Calculated properties

[DFT (r2SCAN)] FeB2N3 in R32, spins ferromagnetic: maximum site-projected spin moment = 0.670 Bohr magnetons
[LAK] HfVO4 in Cmmm: maximum site-projected spin moment = 1.024 Bohr magnetons
[DFT (PBEsol)] Bi2RuAlO6 in C2/m (remark: doubtful): maximum site-projected spin moment = 0.544 Bohr magnetons
[DFT (PBE)] MnCoSn2O6 in R3, +3% biaxial strain in the (0001) plane (remark: not the ground state): maximum site-projected spin moment = 4.426 Bohr magnetons, ΔE vs. the undeformed cell = 18.85 meV/atom, mean in-plane stress (negative in compression) = 8.492 GPa
[BLYP] Sr2GeVO6 in P-3m1: maximum site-projected spin moment = 0.924 Bohr magnetons
[DFT (PBE)] CrFeAlSb in P21, +2% uniaxial strain along [001], other dimensions held: maximum site-projected spin moment = 2.171 Bohr magnetons, ΔE vs. the undeformed cell = 3.537 meV/atom, axial stress under uniaxial loading (tensile positive) = 3.625 GPa
[MS2] NaMnO2 in P-1, at 4.5 GPa: maximum site-projected spin moment = 3.554 Bohr magnetons; vs measured: NaMnO2 (P-1) at ambient pressure: ordered moment = 2.92 μB (for Mn, neutron powder diffraction)
[HSEsol] TiCr2NbO8 in Cmmm, on the lattice of TiRu2NbO8: maximum site-projected spin moment = 2.234 Bohr magnetons
[DFT (PBE)] NaLi2CuMoSe4 in P-42m (remark: not the ground state): maximum site-projected spin moment = 1.338 Bohr magnetons
[PBE+U] MnBiS2Cl in C2/m, +1% biaxial strain in the (001) plane: maximum site-projected spin moment = 4.553 Bohr magnetons
[DFT (PBE)] GdCuSn in P63mc, -1% uniaxial strain along [1-100]: maximum site-projected spin moment = 6.804 Bohr magnetons, ΔE vs. the undeformed cell = 0.870 meV/atom, axial stress under uniaxial loading (tensile positive) = -1.172 GPa; vs measured: unstrained GdCuSn (P63mc): ordered moment = 6 μB (polycrystal, for Gd, 4 K, neutron powder diffraction)
[PBE+U] CsCo3F10 in Pma2: maximum site-projected spin moment = 3.220 Bohr magnetons
[hybrid DFT (HSE06)] Na2FeO4 in Cmcm, -2.4% biaxial strain in the (001) plane, other dimensions held: maximum site-projected spin moment = 1.481 Bohr magnetons
[WC] CrVO4 in I41md: maximum site-projected spin moment = 2.042 Bohr magnetons; vs measured: CrVO4 (Cmcm): ordered moment = 2.1 μB (powder, for Cr, 4.2 K, low-resolution neutron diffraction)
[rev-vdW-DF2] MnPS3 in C2/m: maximum site-projected spin moment = 1.987 Bohr magnetons; vs measured: ordered moment = 4.43 μB (monoclinic layered, antiferromagnetic, for Mn, neutron powder diffraction)
[LDA+U] NiAs2O6 in P-31m: maximum site-projected spin moment = 1.752 Bohr magnetons; vs measured: ordered moment = 2.11 μB (for Ni)
[DFT (PBEsol)] MnS in Cmc21, +1% uniaxial strain along [001], other dimensions held: maximum site-projected spin moment = 3.897 Bohr magnetons, ΔE vs. the undeformed cell = 0.507 meV/atom, axial stress under uniaxial loading (tensile positive) = 1.012 GPa; vs measured: unstrained MnS (α, Fm-3m): ordered moment = 5 μB (for Mn, low temperature, neutron diffraction)
[PBE+U] Gd12Co4GaAl in Immm: maximum site-projected spin moment = 7.040 Bohr magnetons
[DFT (PBEsol)] MnNiF4 in Cmmm, +0.75% biaxial strain in the (100) plane: maximum site-projected spin moment = 4.425 Bohr magnetons, ΔE vs. the undeformed cell = 0.749 meV/atom, mean in-plane stress (negative in compression) = 1.903 GPa
[LAK] MnWSb2 in P-3m1, at 6 GPa: maximum site-projected spin moment = 3.176 Bohr magnetons
[DFT (r2SCAN)] BaLuMn4O7 in Cc: maximum site-projected spin moment = 4.360 Bohr magnetons
[vdW-DF-cx] Cs3MoF6 in Fm-3m, at 15 GPa: maximum site-projected spin moment = 2.399 Bohr magnetons
[DFT (PBEsol)] Ti2CoCu in P4/mmm (remark: doubtful): maximum site-projected spin moment = 0.490 Bohr magnetons
[DFT (PBE)] TaCoP in Pnma: maximum site-projected spin moment = 0.000 Bohr magnetons
[PBE+U] Y5V2O12 in C2/m: maximum site-projected spin moment = 0.570 Bohr magnetons
[DFT (PBE)] HfNi4Ge2 in P42/mnm: maximum site-projected spin moment = 0.000 Bohr magnetons
[HSE03] InCrO3 in Pna21, +2.4% biaxial strain in the (100) plane: maximum site-projected spin moment = 2.930 Bohr magnetons; vs measured: InCrO3 (Pnma): ordered moment = 2.5 μB (for Cr, at 1.5 K, by neutron diffraction, on a polycrystal)
[WC] Rb2MnTe2 in Ibam: maximum site-projected spin moment = 4.180 Bohr magnetons
[DFT (r2SCAN)] Li2MnO2F in Cc, +2% biaxial strain in the (001) plane, other dimensions held: maximum site-projected spin moment = 3.353 Bohr magnetons
[PBE+U] CoF2 in P42/mnm, -3.6% biaxial strain in the (001) plane, other dimensions held: maximum site-projected spin moment = 2.790 Bohr magnetons; vs measured: unstrained CoF2 (P42/mnm): ordered moment = 2.57 μB (for Co, at a low temperature)
[DFT (PBE)] V6Co16Ge7 in Fm-3m: maximum site-projected spin moment = 0.000 Bohr magnetons
[LAK] Mn3SSe2 in C2/m, +4.5% biaxial strain in the (010) plane, other dimensions held: maximum site-projected spin moment = 4.373 Bohr magnetons